Computed values

[PET-MAD-S 1.6+D3(BJ) (machine-learned potential)] Hf2TiS3Se3 (Cm), +0.75% biaxial strain in the (001) plane: mean atomic volume = 22.8 Å^3/atom
[PBE] VCo4Ni3Si4 (Pm): mean atomic volume = 11.1 Å^3/atom
[PW91] Hf3TiN4 (R-3m), +1.6% isotropic strain within the (10-10) plane: electronic density of states near the Fermi level (within about 0.2 eV) = 0.340 states/eV per atom
[WC] phosgenite-type Pb2CO3Br2, under an applied pressure of 2.5 GPa: calculated bandgap energy = 2.64 eV
[HSE06] Ge2SbAlS5, sheet: calculated bandgap energy = 0.89 eV
[PBEsol] β-tin Ge: mean atomic volume = 18.5 Å^3/atom; vs measured: Ge (Fd-3m): volume 22.63 Å³/atom (298 K, diffraction)
[r²SCAN] In2Ga3AsN4 (P1), under uniaxial strain of +0.8% in the [001] direction: calculated minimum direct energy gap = 0.608 eV
[PBE] Ca2In2O5 (Ima2): theoretical density = 4.901 g/cm³, ⟨dNN⟩ = 2.149 angstrom, a = 15.25 angstrom, unit cell dimension b = 5.943 angstrom, unit-cell edge length c = 5.830 angstrom, ⟨d⟩ from the Ca site to its 7 NNs = 2.578 angstrom
[PBEsol] fluorite-type SnO2 (remark: doubtful: the gap is so narrow that the bands may be crossed or inverted): calculated minimum direct energy gap = 1.462 eV; vs measured: SnO2 (tetragonal, P42/mnm): band gap 3.6 eV
[PBE] PtCo3GeSi3 (Pm): E_form = -0.49 eV atom⁻¹
[r²SCAN] LuNbO4 (P-4m2): mean atomic volume = 11.2 Å^3/atom
[CHGNet 0.3.0 (machine-learned potential)] La2SO6 (C2/c): mean atomic volume = 13.9 Å^3/atom